We ran GGA-PBE on Co (space group Fm-3m, cubic) (ferromagnetic (111) planes stacked antiferromagnetically) and found that its mean atomic volume is 10 A^3/atom. In the lab, Co (Fm-3m) shows a volume of 11.13 Å³/atom (291 K, diffraction). When TaRuRhCo (space group Pmmm) is calculated with GGA-PBE, the mean atomic volume is 14 A^3/atom. When Cd7S3Se2Te2 (space group Imm2, orthorhombic) (biaxially strained by +1% in the (010) plane) is calculated with GGA-PBE, the mean atomic volume is 30 A^3/atom. We ran GGA-PBE on SnPdAg2 (space group Pm, monoclinic) (biaxially strained by +2% in the (001) plane) and found that its mean atomic volume is 19 A^3/atom. We ran LDA on Ga2In6Te7S (space group Amm2, orthorhombic) (1 GPa) and found that its mean atomic volume is 27 A^3/atom. We ran GGA-PBEsol on WHf4Si5 (space group R-3m, rhombohedral) (3 GPa) and found that its mean atomic volume is 18 A^3/atom. We ran vdW-DF-cx on Heusler InCu2Lu (space group Fm-3m, cubic) and found that its mean atomic volume is 17 A^3/atom. Experimentally, it has a volume of 17.24 Å³/atom (diffraction). When Ru3Hf2N5 (space group I4/mmm, tetragonal) is calculated with GGA-PBEsol, the mean atomic volume is 10 A^3/atom. When SnGeSe2 (space group R-3m, rhombohedral) is calculated with r²SCAN, the mean atomic volume is 25 A^3/atom. We ran SevenNet-l3i5 (machine-learned potential) on Al8Cu2Ni5Ir (space group Cmmm, orthorhombic) and found that its mean atomic volume is 13 A^3/atom. When CsCl-type RuSi (space group Pm-3m) (-1% biaxial strain in the (001) plane) is calculated with GGA-PBE, the mean atomic volume is 12 A^3/atom. When MnFe2 (space group C2/m) (-2.25% uniaxial strain along [100]) is calculated with GGA-PBEsol (remark: doubtful), the mean atomic volume is 10 A^3/atom.